Calculated properties

Task: estimate the r²SCAN result for tetragonal FNdO (space group P4/nmm).
Answer: volume per atom 13.1 Å^3/atom
When FNdO (R-3m) is measured, the volume is 14.74 Å³/atom (diffraction).

Task: estimate the HSE06+D3(BJ) result for ZrHf2S3Se3 (space group P3m1).
Answer: volume per atom 22.5 Å^3/atom

Q: What does PET-OMat-S (machine-learned potential) give for rhombohedral Mg₂S₃Te₂Zn₃ (space group R3m) (uniaxial [1-100] strain of -1%)?
A: The volume per atom is 25.0 Å^3/atom.

Task: estimate the WC result for rhombohedral ordered HfGa₀.₅Al₁.₅ (space group R-3m).
Answer: volume per atom 16.8 Å^3/atom

Q: What does PET-OMat-S (machine-learned potential) give for hexagonal MgMoN₂ (space group P6₃/mmc) (ε_biax = +2.4% in the (11-20) plane)?
A: The volume per atom is 10.2 Å^3/atom.
In the lab, unstrained MgMoN2 (P63/mmc) shows a volume of 9.68 Å³/atom (298 K, diffraction).

Q: What does B3PW91 give for orthorhombic Br₃ClI₂Rb₂Zr (space group Fmm2)?
A: The volume per atom is 40.3 Å^3/atom.

Q: What does PBEsol give for GaBAsSb (space group Pmm2)?
A: The volume per atom is 20.2 Å^3/atom.

Task: estimate the SevenNet-l3i5 (machine-learned potential) result for tetragonal O₄Pb₂V (space group I4/mmm).
Answer: volume per atom 14.2 Å^3/atom

Task: estimate the r²SCAN result for tetragonal Au₂Ni₃ (space group I4/mmm) (under 3 GPa).
Answer: volume per atom 13.1 Å^3/atom

Q: What does MS1 give for rhombohedral CaGaNi₂ (space group R-3m)?
A: The volume per atom is 17.9 Å^3/atom.

Task: estimate the PBEsol result for LaSnP2 (space group P4/mmm).
Answer: volume per atom 24.7 Å^3/atom

Task: estimate the LDA result for cubic Ca₃InO (space group Pm-3m) (under 4 GPa).
Answer: volume per atom 20.3 Å^3/atom

Q: What does r²SCAN give for tetragonal AgCdCuSnTe₄ (space group I-4)?
A: The volume per atom is 32.0 Å^3/atom.

Task: estimate the HSE06 result for trigonal CuLaMgP₂ (space group P3m1).
Answer: volume per atom 20.7 Å^3/atom

Q: What does HSEsol give for tetragonal BCa₃N₃ (space group P4/mmm)?
A: The volume per atom is 14.3 Å^3/atom.
In experiments on BCa3N3 (P4/mmm), the volume is 14.78 Å³/atom (diffraction).

Task: estimate the PBEsol result for B2PAs (space group Pmc21) (+1.2% biaxial strain in the (001) plane).
Answer: volume per atom 12.8 Å^3/atom

Task: estimate the r2SCAN+SOC result for Mo2RuAl9 (space group P312).
Answer: volume per atom 14.9 Å^3/atom

Q: What does r²SCAN give for Cd2MnS3 (space group P63mc) (remark: not the ground state)?
A: The volume per atom is 24.3 Å^3/atom.

Q: What does LDA give for orthorhombic AlInPSb (space group P222₁)?
A: The volume per atom is 26.2 Å^3/atom.

Q: What does r²SCAN give for Li2CaOS (space group P4/mmm)?
A: The volume per atom is 14.5 Å^3/atom.

Task: estimate the LDA result for monoclinic I₄In₂Sn (space group C2/m) (under 1.5 GPa).
Answer: volume per atom 33.8 Å^3/atom

Task: estimate the PET-OMat-S (machine-learned potential) result for orthorhombic Ag₃AuLa₂Si₄ (space group C222).
Answer: volume per atom 19.8 Å^3/atom

Task: estimate the r²SCAN result for rhombohedral ordered Sc₀.₅In₀.₅N (space group R3m) (uniaxial [0001] strain of -0.75%).
Answer: volume per atom 15.0 Å^3/atom

Task: estimate the PBEsol result for tetragonal CuPd₂Pt (space group P4/mmm).
Answer: volume per atom 13.9 Å^3/atom

Q: What does LDA give for gamma-GaSe (space group R3m) (uniaxial [1-100] strain of +1%)?
A: The volume per atom is 23.5 Å^3/atom.
In the lab, unstrained GaSe (P63/mmc) shows a volume of 24.24 Å³/atom (diffraction).

Task: estimate the r2SCAN+SOC result for β-W-type InNb₃ (under 3 GPa).
Answer: volume per atom 18.4 Å^3/atom
In experiments on InNb3 (Pm-3n) at ambient pressure, the volume is 18.64 Å³/atom (diffraction).

Task: estimate the MACE-MPA-0 (machine-learned potential) result for TiWRhGa (space group Imm2).
Answer: volume per atom 14.8 Å^3/atom

Q: What does r²SCAN give for tetragonal BNaO₂ (space group I-42d)?
A: The volume per atom is 8.4 Å^3/atom.
Measurements on BNaO2 (R-3c) find a volume of 11.08 Å³/atom (diffraction).

Task: estimate the HSE06 result for La2Ga2O2Se3S (space group Pmc21).
Answer: volume per atom 19.9 Å^3/atom

Task: estimate the r²SCAN result for rhombohedral GePb₅Sn₂ (space group R3m).
Answer: volume per atom 37.7 Å^3/atom

Q: What does LDA give for tetragonal FeRbSe₂ (space group I-4m2) (remark: not the ground state; doubtful)?
A: The volume per atom is 23.4 Å^3/atom.

Q: What does PET-MAD-S 1.6 (machine-learned potential) give for trigonal MgS₅SeZn₅ (space group P3m1)?
A: The volume per atom is 20.6 Å^3/atom.